First-principles data

PBEsol gives LaAuAl6 (#123) a volume of 19.9 Å³ per atom. PBEsol gives LaAgGa2Al (I-4m2) a volume of 19.9 Å³ per atom. HSE06+D3(BJ) gives Y2ScH3I6 (#8) a volume of 24.0 Å³ per atom. HSE06 predicts that Sr2CN2F2 (#164) has a volume of 16.9 Å³ per atom. r²SCAN predicts that SrMg5P4 (#164) has a volume of 21.3 Å³ per atom. rVV10 predicts that Ta4Se3S5 (#8) has a volume of 21.5 Å³ per atom. r2SCAN+D3(BJ) gives BiSb3S2Se4 (#6) a volume of 27.0 Å³ per atom. r2SCAN+rVV10 gives TiCoSn (#194) a volume of 15.2 Å³ per atom. Measurements on TiCoSn (F-43m) find a volume of 18.08 Å³/atom (diffraction). PBEsol predicts that MgY2F8 (#12) has a volume of 12.9 Å³ per atom. MACE-MPA-0 (machine-learned potential) predicts that NdSbTe (#129) has a volume of 30.2 Å³ per atom. MACE-MPA-0 (machine-learned potential) predicts that Cd4Se3S (#38) has a volume of 30.6 Å³ per atom. r²SCAN predicts that BaZnSeS (#10) has a volume of 33.6 Å³ per atom. PBEsol predicts that Pd2AgSn4 (#12) has a volume of 21.6 Å³ per atom. PBEsol gives Ta7NbPb (Imm2) a volume of 18.3 Å³ per atom. HSE12s gives alpha-ditantalum carbide a volume of 13.7 Å³ per atom. In experiments on it, the volume is 13.77 Å³/atom (293 K, diffraction). r2SCAN+rVV10 predicts that Pb2Sn2S3Te (#2) has a volume of 26.9 Å³ per atom.